First-principles data

## BSb in P42/mnm
HSE06 results
mean atomic volume: 18.8 Å³/atom

## As4CaCd5 in No. 164
r²SCAN results
mean atomic volume: 23.7 Å³/atom

## ordered Ta0.8Nb0.2N in No. 187
HISS results
mean atomic volume: 10.6 Å³/atom

## AsH2PRa2 in No. 6
PBEsol results
mean atomic volume: 26.6 Å³/atom

## Au3Pt2 in No. 166, (0001) in-plane biaxial strain of -2%
HSE06 results
mean atomic volume: 16.1 Å³/atom

## CsRbIBr in Imm2
PET-MAD-S 1.6 (machine-learned potential) results
mean atomic volume: 49.5 Å³/atom

## BaCa2OP2Sr in No. 107
r²SCAN results
mean atomic volume: 24.7 Å³/atom

## Ga2LaLuZr in No. 119, at 8 gigapascals
r2SCAN+SOC results
mean atomic volume: 22.6 Å³/atom

## CaCdCu4 in No. 216
vdW-DF3-opt2 results
mean atomic volume: 15.2 Å³/atom

## BCu2InSe4 in No. 82
LDA results
mean atomic volume: 19.5 Å³/atom

## AgAlCuGaO4 in No. 82
HSE06 results
mean atomic volume: 12.3 Å³/atom

## Bi2CeLi3 in No. 164, (10-10) in-plane biaxial strain of -1.5%
PBEsol results
mean atomic volume: 22.5 Å³/atom
expt.: unstrained Bi2CeLi3 (P-3m1): volume 23.63 Å³/atom (200 K, diffraction)

## Na3Hg2In3Te8 in P-4
PBEsol results
mean atomic volume: 36.9 Å³/atom

## CaTi2O4-type Al2MgO4, -0.5% axial strain in the [001] direction
rigid-ion Morse (force field) results
mean atomic volume: 8.5 Å³/atom
expt.: unstrained Al2MgO4 (Fd-3m): volume 9.42 Å³/atom (diffraction)

## Mg3P2 in P-3m1
LDA results
mean atomic volume: 19.0 Å³/atom
expt.: Mg3P2 (Pn-3m): volume 20.75 Å³/atom (diffraction)

## Pb4S3Se2Sr in No. 71
LDA results
mean atomic volume: 26.4 Å³/atom

## AgCuGaSc in No. 216
r2SCAN+rVV10 results
mean atomic volume: 15.9 Å³/atom

## Ge6SiC in P3m1, -0.75% biaxial strain in the (0001) plane
GFN1-xTB (tight binding) results
mean atomic volume: 21.0 Å³/atom

## CuMg2Sn in No. 123
r2SCAN+SOC results
mean atomic volume: 19.3 Å³/atom

## BaGaN in P4/nmm
PBEsol results
mean atomic volume: 21.0 Å³/atom

## L12 Pd3V
PET-OMat-S (machine-learned potential) results
remark: not the ground state
mean atomic volume: 14.8 Å³/atom
expt.: Pd3V (I4/mmm): volume 14.34 Å³/atom (diffraction)

## AsIn4NP2 in No. 6
r²SCAN results
mean atomic volume: 23.4 Å³/atom

## AgBiCu in No. 216
r2SCAN-L results
mean atomic volume: 21.4 Å³/atom

## Hf6CNO in P312, -3% uniaxial strain along [1-100]
HSE06 results
mean atomic volume: 15.4 Å³/atom